DFT-PBEsol run on Hg₄Mg₂SeS₅ (space group Cm) (remark: doubtful) finished: static permittivity = 14.1
DFT (r2SCAN) run on KSrP (potassium strontium phosphide) (space group F4̄3m) finished: energy of formation = -0.83 eV/atom
DFT-PBEsol run on NaAl₂BiO₆ (sodium aluminum bismuth oxide) (space group R3) finished: elastic constant C33 = 229.3 GPa, elastic constant C44 = 72.30 GPa, Poisson's ratio (Hill average) = 0.267, longitudinal speed of sound in a polycrystal = 6.489 km/s, transverse speed of sound in a polycrystal = 3.661 km/s, elastic Debye temperature = 554.1 K
hybrid DFT (HSE06) run on CuAgPS₄ (space group I4̄) finished: elastic constant C33 = 46.90 GPa, elastic constant C44 = 9.46 GPa, Poisson's ratio (Hill average) = 0.380, longitudinal speed of sound in a polycrystal = 3.922 km/s, transverse speed of sound in a polycrystal = 1.723 km/s, elastic Debye temperature = 206.5 K
DFT-PBEsol run on Ba-La-Pd compound BaLa₃Pd (space group I4mm), lattice fixed to that of BaSr₃Pd finished: density of states within about 0.2 eV of the Fermi level = 2.232 states/eV per atom
PET-OMat-S (machine-learned potential) run on D022 VPt3 (space group I4/mmm), +1.5% uniaxial strain along [110], other dimensions held finished: lowest optical phonon at the zone centre (negative if imaginary) = 97.65 cm⁻¹
DFT (LDA) run on ordered MgS₀.₅Se₀.₅ (space group R3̄m), biaxial ε∥ = -1%, (0001) plane finished: energy relative to the unstrained cell = 1.792 meV/atom, mean in-plane stress, positive in tension = -1.574 GPa
DFT (r2SCAN) run on Nb-Ru-Cu compound NbRu₂Cu (space group P4/mmm) finished: lowest optical phonon at the zone centre (negative if imaginary) = 150.5 cm⁻¹
MS2 run on Ca₂CuO₃ (calcium copper oxide) (space group Immm), under uniaxial strain of -1% in the [100] direction finished: density of states within about 0.2 eV of the Fermi level = 0.116 states/eV per atom
MS2 run on CoRhSi₄ (cobalt rhodium silicide) (space group I422) (remark: doubtful: it includes the strain energy of another functional's geometry) finished: energy of mixing from CoSi2 and RhSi2 in the I4/mcm structure = 42.73 meV/atom
PBEsol+D3(BJ) run on In₂AlN₃ (indium aluminum nitride) (space group P3m1), under 5 GPa finished: theoretical smallest direct gap = 0.409 eV
PET-MAD-S 1.6 (machine-learned potential) run on Cu2Ga2STe3 (space group C2) finished: bulk modulus = 57 GPa
PET-OMat-S (machine-learned potential) run on Mg-Nb-Rh compound MgNbRh₂ (space group P4/mmm) finished: bulk modulus = 130 GPa
DFT-PBEsol run on La3NiAl5 (space group P-62m) (remark: without LO-TO splitting) finished: top optical phonon = 285 cm-1
HSE12s run on WTiSi2 (space group P21/m) finished: density of states within about 0.2 eV of the Fermi level = 0.248 states/eV per atom
DFT (r2SCAN) run on TiW (space group P4/nmm) finished: density = 11.75 g/cm³, mean distance to the nearest neighbour = 2.728 Å, lattice constant a = 3.170 Å, lattice constant c = 6.516 Å, mean distance from the Ti site to its 14 nearest neighbours = 2.981 Å
PBEsol+DMFT run on Ca-Rh-Zn compound Ca₂Rh₃Zn (space group R3̄m) finished: largest lasting moment of a d shell in the paramagnet = 0.111 μB, largest instantaneous moment of a d shell = 1.086 μB, mass enhancement of the quasiparticles = 1.208
hybrid DFT (HSE06) run on CaCuO2 (space group P4/mmm) (remark: without LO-TO splitting) finished: top optical phonon = 596 cm-1; vs expt.: CaCuO2 (infinite-layer, P4/mmm): highest zone-centre phonon = 573 cm⁻¹ (film, 300 K, infrared reflectivity)
hybrid DFT (HSE06) run on Li₂O (lithium oxide) (space group P4₂/mnm), biaxial ε∥ = -1.2%, (110) plane finished: theoretical smallest direct gap = 5.163 eV
DFT-PBEsol run on ordered Mo₂Si₀.₇₅Ge₀.₂₅ (space group P422) finished: bulk modulus = 254 GPa
PET-MAD-S 1.6 (machine-learned potential) run on Cs₂ThAu₂Se₄ (cesium thorium gold selenide) (space group C2/m) finished: bulk modulus = 21 GPa
DFT-PBEsol run on ZnMg₅S₂Te₄ (space group P3m1) (remark: without LO-TO splitting) finished: top optical phonon = 367 cm-1
r²SCAN+D3(BJ)-ATM run on Sr₂Sn₃O₈ (strontium tin oxide) (space group C2/m) finished: volume = 14.8 Å³/atom
hybrid DFT (HSE06) run on Ca₂Sn₃O₈ (calcium tin oxide) (space group C2/m), under uniaxial strain of -1% in the [010] direction finished: theoretical smallest direct gap = 4.665 eV